When CdAs (space group P63/mmc) is calculated with PBE, the mean density of states in a window of roughly ±0.2 eV centred on E_F is 0.575 states/eV per atom, the Fermi-surface average of v_F is 7.601 10⁵ m/s and the energy per atom referenced to the Pbca structure is 243.4 meV per atom. We ran HSE06 on Ti2SnGeO8 (space group Cmm2) and found that its theoretical band-gap energy is 3.30 eV. When PdAl (space group R-3m) is calculated with SevenNet-0 (machine-learned potential), the heat of formation is -0.78 eV atom⁻¹. In experiments on PdAl (phase not stated), the formation enthalpy is -185 kJ/mol. We ran MACE-MPA-0 (machine-learned potential) on SrLuGaO4 (space group I4mm) (remark: without LO-TO splitting) and found that its highest Γ-point phonon frequency is 708 1/cm. We ran PET-MAD-S 1.6 (machine-learned potential) on HfTiVN3 (space group P-3m1) (P-3m1-ordered, unlike-pair fraction 33%) and found that its volume per atom is 10.0 A^3/atom. When a two-dimensional (2D) nanosheet of GaSe (biaxial strain ε_∥ = +0.8%) is calculated with PBE, the E_vac − E_CBM is 4.12 eV. When wurtzite ZnS is calculated with PBE, the volume per atom is 20.2 A^3/atom. Measurements on it find a volume of 19.81 Å³/atom (diffraction). When H4NF (space group P63mc) (-1% biaxial strain in the (0001) plane) is calculated with r2SCAN, the volume per atom is 10.1 A^3/atom. In experiments on unstrained H4NF (P63mc), the volume is 10.17 Å³/atom (diffraction). When GaVO4 (space group Cmmm) is calculated with MS2 (remark: doubtful: it includes the strain energy of another functional's geometry), the heat of formation is -2.18 eV atom⁻¹. When sillimanite (Al2SiO5) is calculated with LDA (remark: doubtful: it includes the strain energy of another functional's geometry), the heat of formation is -3.34 eV atom⁻¹. Experimentally, it has a formation enthalpy of -2587.8 kJ/mol (sillimanite, 298 K). We ran r2SCAN on Ti2CoCu (space group P4/mmm) (+1% (100) biaxial strain) and found that its mean density of states in a window of roughly ±0.2 eV centred on E_F is 0.751 states/eV per atom, its Fermi-surface average of v_F is 3.187 10⁵ m/s and its maximum atom-resolved spin moment is 1.333 μ_B. When cubic Cs3AlF6 (space group Fm-3m) (-0.5% uniaxial strain along [110]) is calculated with r2SCAN (remark: without LO-TO splitting), the highest Γ-point phonon frequency is 566 1/cm. We ran PBEsol on IrCoAl4 (space group Cmmm) and found that its volume per atom is 15.8 A^3/atom. We ran WC on CdP2 (space group I4122) (+1.5% shear strain between [110] and [001]) and found that its CBM effective mass is 0.33 mₑ. We ran MACE-MPA-0 (machine-learned potential) on Fe5Co2Pd2Ni (space group Amm2) (-1% uniaxial strain along [100]) and found that its volume per atom is 12.7 A^3/atom. We ran PBEsol on PtAu (space group P-6m2) and found that its mean density of states in a window of roughly ±0.2 eV centred on E_F is 0.506 states/eV per atom, its Fermi-surface average of v_F is 7.237 10⁵ m/s, its shear modulus (VRH average) is 56.94 GPa, its Hill-averaged Young's modulus is 157.6 GPa, its relative energy E_rel vs. the CuPt-type polymorph is 21.09 meV per atom and its VRH Poisson's ratio is 0.384. When LiCr3O8 (space group Pnnm) (+2% axial strain in the [001] direction) is calculated with r2SCAN (remark: not the ground state), the d_max from Cr to its first coordination shell is 1.979 angstrom and the mean lateral strain ε_lat is -0.717 %. When Cu2GaAlO4 (space group P-3m1) is calculated with PBE, the bulk modulus B_0 is 158 GPa. We ran PBEsol on InAu7O4 (space group C2/m) and found that its theoretical E_g^dir is 0.596 eV. When Y2GaN3 (space group Cm) is calculated with TPSS, the volume per atom is 15.4 A^3/atom. When Ti8CN3 (space group C222) (pressurized to 8 GPa) is calculated with PBEsol, the d_max from C to its first coordination shell is 2.055 angstrom and the (V − V_0)/V_0 is -3.906 %. When NiTi (space group P21/m) (-4.5% biaxial strain in the (010) plane) is calculated with PBE (remark: without LO-TO splitting), the highest Γ-point phonon frequency is 268 1/cm. When Sn5Ge (space group Cm) is calculated with PBEsol, the shortest center-to-vertex distance in the Ge coordination polyhedron is 2.665 angstrom and the d_max from Ge to its first coordination shell is 2.718 angstrom. When W2TiN3 (space group P-6m2) is calculated with PBE, the mean density of states in a window of roughly ±0.2 eV centred on E_F is 0.372 states/eV per atom.